Simulation summary

Cd4 S1 Sb2 (space group I4/mmm) / GGA-PBEsol / volume: 27.0 Å³ per atom
Mg4CdZnS6 (space group P2/m), at 2 GPa / HSE06 hybrid DFT / computed smallest direct gap: 2.801 eV / hole mass (harmonic mean over directions): 0.750 m_e
Co1 Sc6 Se2 (space group P-62m) / r2SCAN meta-GGA / energy of formation: -0.84 eV per atom
Cu1 F1 O1 (space group C2/m), on the lattice of AgOF / GGA-PBEsol / net moment: 0.33 μB per atom
Ca1 Ge1 O6 P2 (space group R-3) / r2SCAN meta-GGA (remark: doubtful: the cell's symmetry or starting geometry may have kept it from a lower structure) / energy of formation: -1.92 eV per atom
In2 Ru1 (space group P4/mmm) / GGA-PBEsol / energy of formation: -0.07 eV per atom
Heusler MnCo2Si, -1.6% biaxial strain in the (001) plane / GGA-PBEsol / density of states within about 0.2 eV of the Fermi level: 0.313 states/eV per atom / mean Fermi velocity: 4.988 10⁵ m/s / spin polarisation near the Fermi level: 88.74 % / largest spin moment on one atom: 2.919 μB / energy relative to the unstrained cell: 5.435 meV/atom / mean in-plane stress, positive in tension: -5.205 GPa [experiment: unstrained MnCo2Si (L21, Fm-3m): ordered moment = 3.6 μB (for Mn)]
Ge1 Pt1 Zn2 (space group P63/mmc) / GGA-PBEsol / volume: 15.7 Å³ per atom
γ-InSe, +2% uniaxial strain along [1-100] / PET-OMAD-S+D3(BJ) (machine-learned potential) / energy relative to the unstrained cell: 1.705 meV/atom / uniaxial stress, positive in tension: 1.015 GPa
Cd3 S4 Zn1 (space group R-3m), at 8 GPa / GW (G0W0 from r2SCAN) / onset of strong absorption (10 per μm): 3.726 eV / reflectance at 589 nm: 23.59 % / refractive index at 589 nm: 2.889 / extinction coefficient at 589 nm: 0.007 / refractive index at 193 nm: 1.898 / extinction coefficient at 193 nm: 2.520
Cr1 Hf1 Mo2 N4 (space group P3m1) / v2-sregTM / reflectance at 589 nm: 60.10 % / refractive index at 589 nm: 2.411 / extinction coefficient at 589 nm: 3.541 / refractive index at 193 nm: 2.387 / extinction coefficient at 193 nm: 1.809
C1 Cl2 La2 (space group P-3m1), on the lattice of Gd2CCl2 / TASK / computed smallest direct gap: 0.913 eV
S1 Se7 V2 W2 (space group P3m1) / HSE06+D3(BJ) / net moment: 0.17 μB per atom
O4 Sc1 W1 (space group Cmmm) / HSE06 hybrid DFT (remark: without LO-TO splitting) / top optical phonon: 867 cm⁻¹
Nb1 Pt6 Zn1 (space group P4/mmm) / r2SCAN meta-GGA / energy of formation: -0.61 eV per atom
Fe1 Ru2 Ti3 (space group P4/mmm), at 6 GPa / GGA-PBEsol / volume: 13.3 Å³ per atom
Al1 H6 Li1 Rb2 (space group Fm-3m) / LAK / energy of formation: -0.36 eV per atom
Al2 Ga1 Te3 (space group C2/m) / r2SCAN-L / hole mass (harmonic mean over directions): 0.574 m_e
Ga2 Ru3 V3 (space group R3m) / PET-MAD-S 1.6 (machine-learned potential) (remark: without LO-TO splitting) / top optical phonon: 280 cm⁻¹
Cl1 Se1 Y1 (space group Pmmn) / MACE-MPA-0+D3(BJ) (machine-learned potential) (remark: without LO-TO splitting) / top optical phonon: 257 cm⁻¹
Cd2 Hg2 S2 Se1 Te1 (space group Cm), Cm order / PET-OMAD-S (machine-learned potential) / energy of formation: -0.34 eV per atom
Cu1 S1 Sb1 Si1 (space group R3m) / WC / computed smallest direct gap: 0.865 eV
Ag1 Ba1 Bi1 Sr1 (space group F-43m) / DFT-LDA (remark: doubtful: the gap is so narrow that the bands may be crossed or inverted) / computed smallest direct gap: 0.470 eV
Cu2 O1 (space group Fm-3m) / DFT-LDA / volume: 10.6 Å³ per atom [experiment: Cu2 O1 (Pn-3m): volume = 12.96 Å³/atom (diffraction)]